Calculated properties

Within r²SCAN+SOC, HfTe (space group I41md) is found to have an average volume per atom of 23.5 Å³ per atom.

Within DFT-PBEsol, MgZnSn2As4 (space group No. 82) is found to have an average volume per atom of 26.2 Å³ per atom.

Within PET-OMat-S (machine-learned potential), YMoGe (space group No. 129) is found to have an average volume per atom of 20.0 Å³ per atom.

GeSe (space group No. 139) (at 2 GPa) was studied in DFT (LDA), where its average volume per atom equals 21.6 Å³ per atom. Measurements on GeSe (Pnma) at ambient pressure find a volume of 22.91 Å³/atom (diffraction).

Within DFT-PBEsol, Ga2InN2As (space group No. 156) is found to have an average volume per atom of 16.2 Å³ per atom.

Mg6S5Te (space group Cm) was studied in DFT-PBEsol, where its average volume per atom equals 24.1 Å³ per atom.

Within PET-OMat-S (machine-learned potential), Ge (space group P21/m) is found to have an average volume per atom of 24.8 Å³ per atom. Measurements on Ge (Fd-3m) find a volume of 22.64 Å³/atom (298 K, diffraction).

Nb11Os (space group No. 71) was studied in DFT-r2SCAN, where its average volume per atom equals 17.6 Å³ per atom.

ZnCdO2 (space group No. 123) (+2.4% uniaxial strain along [001]) was studied in DFT-r2SCAN, where its average volume per atom equals 11.7 Å³ per atom.

In3GaPSb3 (space group No. 6) was studied in SevenNet-l3i5 (machine-learned potential), where its average volume per atom equals 32.3 Å³ per atom.

Cu3Ga (space group No. 221) was studied in HSE03, where its average volume per atom equals 12.6 Å³ per atom.

Within r²SCAN-L, CaLaPdCu (space group No. 216) is found to have an average volume per atom of 23.4 Å³ per atom.

Ta2Sn (space group No. 139) was studied in DFT-r2SCAN, where its average volume per atom equals 19.0 Å³ per atom.

Within r²SCAN+rVV10+SOC, Li2HfI6 (space group No. 148) is found to have an average volume per atom of 33.8 Å³ per atom.

Within DFT-r2SCAN, NaCaLuH6 (space group No. 174) (-1% biaxial strain in the (0001) plane) is found to have an average volume per atom of 10.6 Å³ per atom.

Within DFT-PBEsol, LiN3 (space group No. 12) is found to have an average volume per atom of 10.6 Å³ per atom.